First-principles data

Crystal & Space group & System & Method & Remark & Result & lab value \\
\hline
TiSSe4O12 & P-1 & - & LAK & doubtful: it includes the strain energy of another functional's geometry & ΔH$_{f}$ -1.10 eV per atom & - \\
C1 Te2 & Pbcn & under 0.5 GPa pressure & PBEsol0 & - & theoretical minimum direct energy gap 1.902 eV & - \\
Ni3 Sb1 & P6$_{3}$/mmc & under 5 GPa pressure & GGA-PBEsol & - & average volume per atom 12.1 Å3/atom & Ni3 Sb1 (Pmmn) at ambient pressure: volume = 13.02 Å³/atom (diffraction) \\
C$_{26}$H$_{26}$Br$_{2}$N$_{2}$Te$_{3}$ & P$\bar{1}$ & - & rVV10 & - & ΔH$_{f}$ -0.02 eV per atom & - \\
Cd1 Ga1 N3 Si1 & Cc & - & r²SCAN & - & optical absorption threshold at 10 per micron 3.853 eV; optical reflectance for 589 nm light 16.58 %; n(589 nm) 2.374; extinction coefficient at 589 nm 0.000; n(193 nm) 2.505; extinction coefficient at 193 nm 1.019 & - \\
Hf1 O8 Sb2 Sr1 & P$\bar{3}$m1 & - & GGA-PBEsol & - & electron effective mass 0.40 m_0 & - \\
Bi1 Nb2 Ni1 & P2$_{1}$/m & +0.5% equibiaxial strain in (010) & AM05 & - & near-Fermi-level density of states (DOS, window half-width ≈ 0.2 eV) 0.847 states/eV per atom & - \\
Al1 B1 Ga1 Sb3 & Cm & - & GGA-PBEsol & - & incompressibility 65 GPa & - \\
V3GeN & Cmcm & - & CHGNet 0.3.0 (machine-learned potential) & - & average volume per atom 12.0 Å3/atom & - \\
LiH$_{4}$PCO$_{3}$ & P2$_{1}$/c & - & r2SCANh & - & theoretical energy gap 7.37 eV & - \\
NaBiS2 & I41/amd & -0.5% uniaxial strain along [110] & DFT-LDA & - & theoretical minimum direct energy gap 0.839 eV & NaBiS2 (alloy, Fm-3m): band gap = 1.4 eV (nanostructure, optical absorption) \\
V5Ge3 & P63/mcm & -3% biaxial strain in the (0001) plane & GGA-PBEsol & - & near-Fermi-level density of states (DOS, window half-width ≈ 0.4 eV) 0.920 states/eV per atom; near-E$_{F}$ spin polarization -2.01 %; maximum local spin moment 0.219 μB; strain energy 36.37 meV/atom; average in-plane stress (σ$_{xx}$ + σ$_{yy}$)/2 (tensile > 0) -14.82 GPa & - \\
Fe1 O4 V1 & C2/m & - & SevenNet-l3i5 (machine-learned potential) & not the ground state & lowest Γ-point phonon frequency excluding acoustic modes (imaginary reported as negative) -82.10 cm^-1 & - \\
Ca3 Ga1 & P4/mmm & - & DFT-LDA & - & ΔH$_{f}$ -0.26 eV per atom & - \\
Cd1 Cu2 Sn1 Te4 & I$\bar{4}$2m & under uniaxial strain of +3% in the [110] direction, other dimensions fixed & r²SCAN & - & strain energy 6.401 meV/atom; stress along the uniaxial loading direction (positive for tension) 2.016 GPa & - \\
H6 N4 Ni1 O4 & C2/m & under 2 GPa pressure & rev-vdW-DF2 & - & optical absorption threshold at 10 per micron 2.346 eV; optical reflectance for 589 nm light 18.81 %; n(589 nm) 2.514; extinction coefficient at 589 nm 0.192; n(193 nm) 1.188; extinction coefficient at 193 nm 0.462 & - \\
As4 Cu2 Sr3 Zn2 & P$\bar{3}$m1 & +2.4% biaxial (0001) strain at constant perpendicular cell length & SevenNet-l3i5 (machine-learned potential) & - & strain energy 11.38 meV/atom; average in-plane stress (σ$_{xx}$ + σ$_{yy}$)/2 (tensile > 0) 3.136 GPa & - \\
Au2 I4 Na1 Tl1 & I222 & - & HSE & - & theoretical energy gap 3.36 eV & - \\
Mn4PtNi5 & C2/m & - & SevenNet-0 (machine-learned potential) & without LO-TO splitting & highest Γ-point phonon frequency 254 cm^-1 & - \\
Cr2 Rh3 Ru3 Zn4 & Pmmm & - & r²SCAN & - & near-Fermi-level density of states (DOS, window half-width ≈ 0.4 eV) 0.749 states/eV per atom; near-E$_{F}$ spin polarization 30.47 %; maximum local spin moment 2.160 μB & - \\
In1 O4 Ta1 & Cmcm & -1.6% equibiaxial strain in (001) & PET-OMAD-S (machine-learned potential) & - & strain energy 3.813 meV/atom; average in-plane stress (σ$_{xx}$ + σ$_{yy}$)/2 (tensile > 0) -2.530 GPa & - \\
Ca1 Ge3 Mn3 O12 Si1 & R$\bar{3}$ & - & r²SCAN & not the ground state & electron effective mass 0.39 m_0 & - \\
Al4 Ga2 Hg1 La1 & P4/mmm & - & GGA-PBEsol & - & ΔH$_{f}$ -0.27 eV per atom & - \\
Ge3 O8 Pb2 & C2/m & - & GGA-PBEsol & - & ΔH$_{f}$ -1.60 eV per atom & - \\
Mn2 Mo1 N1 & R3m & - & N12 & - & near-Fermi-level density of states (DOS, window half-width ≈ 0.2 eV) 1.093 states/eV per atom; mean Fermi velocity ⟨v$_{F}$⟩ 2.447 10⁵ m/s; near-E$_{F}$ spin polarization -6.40 %; maximum local spin moment 1.134 μB; ΔE relative to P$\bar{6}$m2 38.91 meV/atom & - \\
B1 Be2 F2 K1 O3 & R$\bar{3}$c & +4.5% [11$\bar{2}$0]/[0001] shear strain & GGA-PBEsol & - & strain energy 1.472 meV/atom; τ$_{shear}$ 0.884 GPa & - \\
ScBiSb2S3Te3 & Pm & - & r²SCAN & - & optical reflectance for 589 nm light 51.49 %; n(589 nm) 5.029; extinction coefficient at 589 nm 2.263; n(193 nm) 0.987; extinction coefficient at 193 nm 1.665 & - \\
F6 Pt1 Tl2 & P$\bar{3}$m1 & uniaxial strain ε = +3% along [1$\bar{1}$00] & PET-OMat-S (machine-learned potential) & - & average volume per atom 17.9 Å3/atom & - \\
L12 Ni$_{3}$Ge & Pm$\bar{3}$m & - & rVV10 & - & C44 100.6 GPa; VRH Poisson's ratio 0.304; polycrystalline longitudinal sound velocity 5.739 km/s; isotropic aggregate V$_{S}$ 3.045 km/s; Debye temperature Θ$_{D}$ from the average sound velocity 446.8 K & C44 = 103 GPa (single crystal) \\
C$_{5}$H$_{7}$N$_{11}$O$_{6}$ & P$\bar{1}$ & - & DD-PBE0 & - & theoretical minimum direct energy gap 4.571 eV & - \\
As2 Cu1 Ir1 La2 O2 & P$\bar{4}$m2 & -4.5% biaxial (001) strain at constant perpendicular cell length & HSE & - & theoretical energy gap 0.00 eV & - \\
Co8 Nb3 Pt1 & P3m1 & under 6 GPa pressure & r²SCAN & - & average volume per atom 12.4 Å3/atom & - \\